{"compound": "AlVO4", "space_group": "I-4m2", "system": "(100) surface, 3.7 Å film", "method": "LDA", "remark": "doubtful: it includes the strain energy of another functional's geometry", "surface energy [J/m²]": 0.5}
{"compound": "Ga2Al3Sb5", "space_group": "Cm", "system": "neutral Sb vacancy (site 2 of 5), 30-atom cell, from the pure elements", "method": "revTPSS", "remark": "doubtful: it includes the strain energy of another functional's geometry", "defect formation energy [eV]": 3.4}
{"compound": "FeOCl-type hafnium chloronitride", "system": "free-standing 2D crystal, 1 layer", "method": "optB88-vdW", "electron affinity [eV]": 4.3}
{"compound": "Ga7AlP2As6", "space_group": "R3", "system": "neutral V_As (next to 1 Al and 3 Ga), 32-atom cell, from the pure elements", "method": "PBE+D3(BJ)", "remark": "doubtful: it includes the strain energy of another functional's geometry", "defect formation energy [eV]": 2.2}
{"compound": "YSc2AlN4", "space_group": "C2/m", "method": "PET-OMAD-S (machine-learned potential)", "energy of formation [eV per atom]": -1.7}
{"compound": "HfSnO4", "space_group": "Cmmm", "system": "F_O (next to 2 Hf and 1 Sn), under +3% of biaxial strain in the (001) plane ({001} on the underlying tetragonal axes), 12.5% F", "method": "PBEsol", "lattice constant a [Å]": 6.977, "lattice constant b [Å]": 7.029, "lattice constant c [Å]": 3.245, "mean distance from the doped site to its 3 nearest neighbours [Å]": 2.232, "change in volume per atom [%]": 3.071}
{"compound": "NaCl-type hafnium(IV) carbide", "system": "(001) facet, 7.0 Å film", "method": "r2SCAN+SOC", "surface energy [J/m²]": 1.9, "experiment": "HfC (phase not stated): mean surface energy = 1.825 J/m² (1773 K, multiphase equilibrium)"}
{"compound": "Ta3NbAs4P4", "space_group": "Cm", "method": "PBEsol", "volume [Å³ per atom]": 17}
{"compound": "Ni20B6Sn3", "space_group": "Fm-3m", "system": "neutral Ni vacancy (14-fold site), 29-atom cell", "method": "LDA", "calculated gap between filled and empty levels [eV]": 0.000}
{"compound": "half-Heusler TaFeSb", "system": "neutral Fe_Sb, 24-atom cell, from the pure elements", "method": "SevenNet-l3i5 (machine-learned potential)", "defect formation energy [eV]": 2.4}
{"compound": "Ga4Sb3P", "space_group": "P-43m", "system": "Sn_Sb, 8.33% Sn", "method": "PBEsol", "lattice constant a [Å]": 5.941, "mean distance from the doped site to its 4 nearest neighbours [Å]": 2.596, "change in volume per atom [%]": -0.053}
{"compound": "TiNbO4", "space_group": "Cmmm", "system": "(010) surface, 3.4 Å film", "method": "PBE", "work function [eV]": 5.3}
{"compound": "Cs4Sn3PbI12", "space_group": "Pm", "method": "PET-OMat-S (machine-learned potential)", "volume [Å³ per atom]": 48}
{"compound": "Pd2Ni3", "system": "film, in (100) orientation,, about 7 Å thick ({211} on the underlying cubic axes), with In for the outermost Pd", "method": "PBEsol", "work function [eV]": 4.5}
{"compound": "2H-aluminum monophosphide", "system": "(11-20) facet, 5.8 Å film", "method": "HSE06@PBE", "calculated band gap [eV]": 2.0, "experiment": "bulk AlP (F-43m): band gap = 2.45 eV (300 K, indirect absorption edge)"}
{"compound": "θ-aluminium oxide", "system": "neutral V_O (site 3 of 3), 30-atom cell", "method": "HSE06@PBE", "calculated widest gap near the Fermi level [eV]": 4.595, "calculated gap between filled and empty levels [eV]": 4.595, "experiment": "undoped Al2O3 (θ, C2/m): band gap = 7.4 eV"}
{"compound": "Nb2CN", "space_group": "R-3m", "system": "neutral V_Nb, 28-atom cell, from the pure elements", "method": "PBE", "remark": "doubtful: it includes the strain energy of another functional's geometry", "defect formation energy [eV]": 2.2}
{"compound": "TiGaCl6", "space_group": "R3", "method": "rVV10", "volume [Å³ per atom]": 24}
{"compound": "Al3Zn", "space_group": "Pm-3m", "method": "PBEsol", "density of states within about 0.2 eV of the Fermi level [states/eV per atom]": 0.367, "mean Fermi velocity [10⁵ m/s]": 14.62}
{"compound": "Sc6In2CN", "space_group": "Fm-3m", "method": "PBE", "density [g/cm³]": 4.754, "mean distance to the nearest neighbour [Å]": 2.439, "lattice constant a [Å]": 9.021, "mean distance from N to its 6 nearest neighbours [Å]": 2.250, "mean distance from C to its 6 nearest neighbours [Å]": 2.261}
{"compound": "InGa2AsSb2", "space_group": "P3m1", "system": "neutral As_Ga (next to 4 Sb), 24-atom cell, from the pure elements", "method": "LDA", "remark": "doubtful: it includes the strain energy of another functional's geometry", "defect formation energy [eV]": 1.3}
{"compound": "R8 Ge", "space_group": "R-3", "system": "(10-10) surface, 9.3 Å film, hydrogen-capped", "method": "RPBE", "electron affinity [eV]": 3.9}
{"compound": "RuTi", "space_group": "Pm-3m", "system": "(110) facet, 10.7 Å film", "method": "PBEsol", "density of states within about 0.2 eV of the Fermi level [states/eV per atom]": 0.661}
{"compound": "TiNiSi2", "space_group": "Pmn21", "method": "PBEsol", "volume [Å³ per atom]": 13}